Computed values

Formula; Space group; Method; Cell volume per atom [Å³ per atom]; experiment
KAs; Cmcm; HSE06+D3; 28.1; KAs (P212121): volume = 31.13 Å³/atom (293 K, diffraction)
LiLa2TaO6; P21/c; DFT (r2SCAN); 12.9; -